C16H8N2 (P-1), at 2 GPa | PET-MAD-S 1.6+D3(BJ) (machine-learned potential) | mean atomic volume 9.1 Å^3/atom [expt.: C16H8N2 (P-1) at ambient pressure: volume = 10.40 Å³/atom (293 K, diffraction)]
RhCuAl2 (P4/mmm, No. 123) | PBEsol | calculated density 7.012 g cm⁻³ | average nearest-neighbor distance ⟨dNN⟩ 2.568 angstrom | a 2.961 angstrom | cell length c 5.955 angstrom | mean bond length between the Rh site and its 14 nearest neighbours 2.740 angstrom